DFT-r2SCAN predicts that a sheet of Sb2Se3 (space group Pnma) (4 layers) has an IP of 5.14 eV. Experimentally, Sb2Se3 (orthorhombic, Pbnm setting, Pnma) has an ionisation energy of 5.13 eV ((100) face, XPS valence band edge and secondary electron cut-off). DFT-PBE gives Ta2WCN2 (space group Amm2) a volume per atom of 11.5 Å3/atom. DFT-PBEsol predicts that the ordered In0.4Ga0.6As(1 0 0) surface (space group C2, No. 5) (13.8 Å film) has a conduction band minimum below the vacuum level of 3.89 eV. optB88-vdW gives a 2D sheet of ordered InSe0.5S0.5 (space group R3m, No. 160) (2 layers) a calculated Eg^dir of 1.239 eV. HSE06@PBE predicts that the (11-20) surface of Mg2SSe (space group R3m) (8.3 Å film) has a calculated Eg^dir of 3.862 eV. DFT-PBE gives the (0001) surface of hexagonal Gd2O3 (space group P-3m1) (6.0 Å film) a net spin moment of 2.80 μB per atom. rigid-ion Morse (force field) gives a (11-20) slab of scandium aluminum oxide (ScAlO3) (space group R3c, No. 161) (7.6 Å film) a γ_surf of 2.14 J m-2. optB88-vdW gives a sheet of ZrSSe (space group P3m1) (2 layers) (remark: doubtful) an IP of 5.78 eV. PBE+D3(BJ) gives ordered Mg0.5Zn0.5GeO3 (space group C2/c, No. 15) an average electron effective mass of 0.31 m_0. DFT-PBEsol predicts that a (010) thin film of LaBO3 (about 8 Å thick) has a calculated energy band gap of 3.54 eV. rev-vdW-DF2 predicts that the (010) surface of Sc4InN5 (space group Immm) (4.6 Å film) (remark: doubtful: it includes the strain energy of another functional's geometry) has a γ_surf of 1.31 J m-2. DFT-PBE gives the hcp Ru(10-10) surface (11.8 Å film) an average nearest-neighbour interatomic distance of 2.638 angstrom, a film thickness (nucleus to nucleus) of 9.996 angstrom and a minimum interatomic distance of 2.622 angstrom. DFT-PBE gives the neutral N vacancy (next to 6 Sc) in scandium yttrium nitride (Sc3Y2N5) (space group I4/mmm, No. 139) (50-atom cell) a mean outward relaxation of the nearest neighbours around the defect of 0.113 angstrom and a maximum host-atom displacement Δr_max of 0.115 angstrom. optB86b-vdW gives Nb substituting for Mo in ZrMoS4 (space group P-6m2) (11.1% Nb) a mean density of states in a window of roughly ±0.4 eV centred on EF of 0.247 states/eV per atom. DFT-PBE gives the beta-Sn(1 1 0) surface (space group I4_1/amd, No. 141) (8.4 Å film) an average nearest-neighbour interatomic distance of 3.013 angstrom, a film thickness (nucleus to nucleus) of 6.321 angstrom and a minimum interatomic distance of 3.013 angstrom. r2SCAN+SOC gives neutral He in an interstitial position in niobium sulfide (Nb3S4) (space group P6_3/m, No. 176) (28-atom cell, S-rich) (remark: doubtful: it includes the strain energy of another functional's geometry) a formation enthalpy of 0.01 eV. DFT-PBEsol predicts that the rock-salt ScN(0 0 1) surface (8.9 Å film) has an average nearest-neighbour interatomic distance of 2.175 angstrom, a film thickness (nucleus to nucleus) of 6.609 angstrom and a minimum interatomic distance of 2.164 angstrom. rev-vdW-DF2 predicts that a 2D sheet of GeBi2S2Te2 (space group R3m, No. 160) (2 layers) has an average nearest-neighbour interatomic distance of 2.878 angstrom, a geometric thickness (center to center of the outermost atoms) of 23.97 angstrom and a mean spacing of neighbouring layers of 13.34 angstrom. AM05 gives neutral antisite Mo on the Te sublattice in MoSTe (space group P-3m1, No. 164) (under +3% of biaxial strain in the (0001) plane (on the ordered crystal's own axes), 24-atom cell) (remark: doubtful) a total spin magnetic moment of the cell of 2.001 μ_B. DFT-PBE predicts that Nb4Hf2B4C (space group C2, No. 5) has a ΔEf of -0.59 eV/atom. DFT-PBEsol gives a (1 0 0) slab of cobalt carbide (Co2C) (space group Pnnm, No. 58) (8.6 Å film) a mean density of states in a window of roughly ±0.2 eV centred on EF of 0.956 states/eV per atom, a spin polarization near EF of -49.18 % and a maximum site-projected spin moment of 0.860 μ_B. PBE+D3(BJ) predicts that a 2D sheet of aluminum bromide (AlBr3) (space group C2/m, No. 12) (3 layers) has an average nearest-neighbour interatomic distance of 2.509 angstrom, a geometric thickness (center to center of the outermost atoms) of 15.38 angstrom and a mean spacing of neighbouring layers of 6.245 angstrom. DFT-PBEsol gives a Cl-for-S substitution (site 1 of 3) in ordered BeZn2S1.5Se1.5 (space group P1, No. 1) (1 in 9) an energy of substitution of 1.76 eV. DFT-PBEsol predicts that thorium cobalt silicide (ThCo2Si2) (space group I4/mmm, No. 139) has an a-axis length of 3.988 angstrom, a unit-cell edge length c of 9.581 angstrom, a theoretical density of 8.850 g/cm³, an average nearest-neighbour interatomic distance of 2.447 angstrom and a minimum interatomic distance of 2.284 angstrom. In experiments on it, a = 4.015, c = 9.76 Å (diffraction).